{"formula": "fergusonite yttrium orthoniobate", "case": "(010) surface, 10.9 Å thin film", "xc": "DFT-PBEsol", "⟨d_NN⟩ [Å]": 1.926, "film thickness measured between the outermost atomic centers [Å]": 10.10, "shortest interatomic distance [Å]": 1.838}
{"formula": "GaSbTe3", "case": "two-dimensional (2D) nanosheet", "xc": "DFT (LDA)", "average DOS within approximately ±0.4 eV of the Fermi level [states/eV per atom]": 0.309}
{"formula": "ScSbSeTe2", "sg": "Cm, no. 8", "case": "two-dimensional (2D) nanosheet, 1 ML", "xc": "PBE+D3(BJ)", "calculated E_g [eV]": 0.20}
{"formula": "In2Al3Sb2As3", "sg": "Cm, no. 8", "xc": "PBEsol+D3(BJ)", "calculated gap between the highest occupied and lowest unoccupied levels [eV]": 0.000}
{"formula": "Al2Ga3As3Sb2", "sg": "R3m, no. 160", "xc": "DFT-PBE", "heat of formation [eV atom⁻¹]": -0.27}
{"formula": "Nb2MoN3", "sg": "Cmcm", "case": "neutral C interstitial, 36-atom cell, from the pure elements", "xc": "PET-OMat-S (machine-learned potential)", "E_form [eV]": 4.43}
{"formula": "Ni5Al3", "sg": "Cmmm, no. 65", "case": "in-plane biaxial strain of -2%, (001)-oriented, i.e. {110} in the tetragonal setting", "xc": "DFT (LDA)", "average DOS within approximately ±0.4 eV of the Fermi level [states/eV per atom]": 0.430}
{"formula": "1T-hafnium(IV) sulfide", "case": "point defect Sc_{Hf}, doped at 1 in 9, biaxially strained by +3% in the (0001) plane", "xc": "hybrid DFT (HSE06)", "remark": "doubtful", "total magnetization of the cell [μB]": 1}
{"formula": "MoSeTe", "sg": "P63mc", "case": "sheet, 1 layer", "xc": "DFT-PBE", "calculated min. direct gap [eV]": 1.306}
{"formula": "Sc3InAlN5", "sg": "Cm, no. 8", "xc": "PET-MAD-S 1.6+D3(BJ) (machine-learned potential)", "mean atomic volume [Å^3/atom]": 10.9}
{"formula": "SnSiO4", "sg": "Cmmm", "case": "(010) surface, 12.9 Å film", "xc": "DFT-PBEsol", "ionisation energy [eV]": 7.32}
{"formula": "gallium monotelluride (GaTe)", "sg": "R3m, no. 160", "case": "two-dimensional (2D) nanosheet, N = 2 layers", "xc": "PBE+D3(BJ)", "calculated min. direct gap [eV]": 1.299, "observed": "GaTe (P63/mmc): smallest direct gap 1.45 eV (film, optical transmission)"}